Simulation summary

Crystal  Space group  Case  Method  Atomic volume [A^3/atom]  measured
Mo3Pt5  P4/mmm, No. 123  -  optB88-vdW  15.6  -
Mg2Ir2Ga3  C2/m, No. 12  -  PET-OMat-S (machine-learned potential)  17.4  -
NbRuCo  P63/mmc, No. 194  -  PBEsol  13.4  -
BaCaRu2O6  Pmn21  at 5 GPa  MACE-MPA-0 (machine-learned potential)  12.3  -
Ta6V2Pd  Immm  +1.5% uniaxial strain along [010]  BEEF-vdW  17.1  -
CdGa4Sb4Se  R3m, No. 160  -  r2SCAN  28.9  -
SiO2  P6222  -  MACE-MPA-0 (machine-learned potential)  14.0  volume 13.23 Å³/atom (diffraction)
Ba3FeSn2O9  P-3m1  -  r2SCAN  13.5  -